Simulation summary

At the DFT-HSE06 level, CsLi11B2P2(PO4)4 [Imm2] shows a calculated least direct gap of 0.63 eV and a calculated band gap with spin-orbit coupling of 0.55 eV.
At the r2SCANh level, As4 Ga2 Mg1 Si1 [I-42m] shows a calculated least direct gap of 1.69 eV, a calculated band gap with spin-orbit coupling of 1.61 eV, a density of 4.44 g/cm³ and an energy above competing phases of 15 meV/atom.
At the DFT-HSE06 level, K2 Mn1 O7 V2 [P4_2/mnm] shows a calculated least direct gap of 3.57 eV.
According to r2SCANh, Bi3 La1 Nb2 O11 Sr1 Te1 [P2_1] has a calculated least direct gap of 1.68 eV, a density of 7.64 g/cm³ and an energy above competing phases of 15 meV/atom.
At the DFT-HSE06 level, Cs2 Cu1 Nb1 Te4 [Fddd] shows a calculated least direct gap of 1.83 eV and a calculated band gap with spin-orbit coupling of 1.40 eV.
According to HSE06+D3, CH2 (polymethylene) [Pnma] has a calculated least direct gap of 7.88 eV and a density of 1.07 g/cm³.
According to DFT-HSE06, Ba3 Hf2 O7 [I4/mmm] has a calculated least direct gap of 5.29 eV and a calculated band gap with spin-orbit coupling of 5.17 eV.
Measurements on As2O3 (P21/c) find a band gap of 4.0 eV (monoclinic). At the DFT-HSE06 level, claudetite (arsenious oxide) [P2_1/c] shows a calculated least direct gap of 5.23 eV.
At the DFT-HSE06 level, Ba2 O8 Sn3 [R-3m] shows a calculated least direct gap of 4.15 eV.
At the DFT-HSE06 level, GdB3O6 (gadolinium metaborate) [R-3c] shows a calculated least direct gap of 6.08 eV.
Experimentally, CrO3 (Ama2) has an optical gap of 2.0 eV. At the r2SCAN+rVV10 level, CrO3 (chromic anhydride) [Pnma] shows a calculated least direct gap of 2.37 eV.
At the DFT-HSE06 level, Mo1 N4 W1 Zn1 [R3m] shows a calculated least direct gap of 2.21 eV.
According to DFT-HSE06, ordered Ge0.75Si0.25O2 [Cmmm] has a calculated least direct gap of 4.52 eV, a density of 5.83 g/cm³ and an energy above competing phases of 60 meV/atom.
According to DFT-r2SCAN, Ni3 O16 Zn10 [C2/m] has a calculated least direct gap of 0.46 eV.
At the DFT-r2SCAN level, Bi1 La2 O4 Sb1 Se2 [Amm2] shows a calculated least direct gap of 2.53 eV and a calculated band gap with spin-orbit coupling of 2.05 eV.
According to r2SCAN+rVV10, Re1 S4 Tc1 Tl2 [P1] has a calculated least direct gap of 1.20 eV.
At the DFT-HSE06 level, Ba1 Na2 Nb4 O8 [P6_3/mmc] shows a calculated least direct gap of 1.94 eV and a calculated band gap with spin-orbit coupling of 1.59 eV.
In the lab, Cu2CdGeS4 (Pmn21) shows a band gap of 2.0 eV (wurtz-stannite, 300 K, average or recommended value) and a band gap of 2.05 eV (orthorhombic wurtzite-like, quoted from earlier experiment). According to DFT-HSE06, wurtzite-stannite copper cadmium germanium sulfide has a calculated least direct gap of 1.68 eV and a calculated band gap with spin-orbit coupling of 1.67 eV.
At the r2SCANh level, Cs1 Ga1 Hf2 O6 [Cmcm] shows a calculated least direct gap of 5.29 eV and a density of 6.65 g/cm³.
According to DFT-HSE06, Hg1 O6 Ta2 [Pbcn] has a calculated least direct gap of 4.56 eV and a calculated band gap with spin-orbit coupling of 4.50 eV.
At the DFT-HSE06 level, AlSbO4 [Cmmm] shows a calculated least direct gap of 3.82 eV.
At the DFT-r2SCAN level, Bi1 Cs1 Sn1 [P6_3mc] shows a calculated least direct gap of 0.29 eV.
Experimentally, ZrSiO4 (I41/amd) has a density of 4.5 g/cm³ (zircon, approximate theoretical density). According to DFT-HSE06, ZrSiO4 (zirconium(IV) silicate) [I4_1/amd] has a calculated least direct gap of 6.77 eV, a density of 4.66 g/cm³ and an energy above competing phases of -20 meV/atom.
According to DFT-r2SCAN, Au3 Br1 Rb4 [Cmcm] has a calculated least direct gap of 0.57 eV.
According to DFT-HSE06, Al1 Ca1 H24 Ir2 Re1 Y4 [R3m] has a calculated least direct gap of 2.89 eV.
At the DFT-HSE06 level, monoclinic distrontium silicate shows a calculated least direct gap of 6.37 eV.
According to DFT-HSE06, ordered W0.5Mo0.5N2 [P-6m2] has a calculated least direct gap of 1.50 eV.
At the DFT-HSE06 level, Ca1 Na2 Nb2 O8 Ta2 [Pbcm] shows a calculated least direct gap of 2.45 eV.
At the DFT-HSE06 level, Cs4 In4 O7 [C2] shows a calculated least direct gap of 2.73 eV.
At the DFT-HSE06 level, Cu1 Ge2 O5 [Pmma] shows a calculated least direct gap of 4.17 eV.
When GaN (F-43m) is measured, the band gap is 3.3 eV (cubic), the band gap is 3.3 eV (zincblende, 0 K) and the density is 6.095 g/cm³ (zincblende). At the DFT-HSE06 level, zinc-blende gallium mononitride shows a calculated least direct gap of 3.00 eV, a calculated band gap with spin-orbit coupling of 3.00 eV, a density of 6.11 g/cm³ and an energy above competing phases of 10 meV/atom.
According to DFT-HSE06, orthorhombic yttrium tungstate has a calculated least direct gap of 6.23 eV and a calculated band gap with spin-orbit coupling of 6.16 eV.